In the lab, TaBiBa2O6 (R-3) shows a band gap of 3.2 eV (film, 40 nm, optical absorption). HSE06 gives a chromium substitutional on bismuth in rhombohedral double perovskite TaBiBa2O6 (substituted fraction x = 1/4) a calculated max. energy gap near EF of 2.284 eV, a calculated E_LUMO − E_HOMO of 2.284 eV, a total magnetic moment per cell of 3 μB and a highest spin moment of any atom of 2.723 μB.
r2SCAN gives the (001) facet of ferberite (iron(II) tungstate) (space group P2/c, no. 13) (t_film = 9.8 Å) an ionization potential (IP) of 5.6 eV.
PET-OMAD-S (machine-learned potential) gives neutral antisite gold on the indium sublattice in InAgAuPd (space group P4_2/mmc, no. 131) (32-atom cell, μi = μi(pure element)) a ΔEf of 0.5 eV.
r2SCAN gives the (100) facet of ordered Ge2.5Si1.5C (space group Imm2, no. 44) (t_film = 5.4 Å) (remark: doubtful: the cell's symmetry or starting geometry may have kept it from a lower structure) an avg. NN distance rNN of 2.118 Å and a minimum distance between any two atoms of 1.457 Å.
vdW-DF-cx gives ordered LaSe1.75S0.25 (space group P1, no. 1) (remark: doubtful: the gap is so narrow that the bands may be crossed or inverted) a calculated electronic band gap of 0.1 eV.
r2SCAN gives a manganese substitutional on palladium (10-fold site) in Pd5S2 (space group P-1, no. 2) (substituted fraction x = 1/20) a lattice parameter a of 5.500 Å, a b of 5.839 Å, a c of 7.346 Å, a doped-site bond distance d_avg, averaged over the 2 nearest neighbours of 2.432 Å and a per-atom volume change ΔV/V0 of 0.119 %.
r2SCAN gives a bismuth substitutional on germanium in germanium(IV) selenide (GeSe2) (space group I-42d, no. 122) (substituted fraction x = 1/16) an energy of substitution of 1.2 eV.
HSE06 predicts that the (0001) surface of Mg3La (space group P63/mmc) (10.5 Å film) (remark: doubtful) has a density of states N(E) averaged over approximately EF ± 0.2 eV of 0.664 states/eV per atom.
LDA predicts that a neutral indium self-interstitial in SnIn2Mg9 (space group P4/mmm, no. 123) (24-atom cell, μi = μi(pure element)) (remark: doubtful) has a ΔEf of 2.4 eV.
HSE06 gives the (10-11) facet of Fe2BaH6 (space group P6/mmm, no. 191) (t_film = 12.3 Å) a net magnetization of 0.6 Bohr magnetons per atom.
HSE06 predicts that BiLiNa2O4 (space group Fmmm, no. 69) has an optical transition energy (median) of 7.564 eV.
HSEsol gives the (010) facet of iridium monoboride (IrB) (space group Pnma, no. 62) (t_film = 5.7 Å) a density of states N(E) averaged over approximately EF ± 0.4 eV of 0.189 states/eV per atom.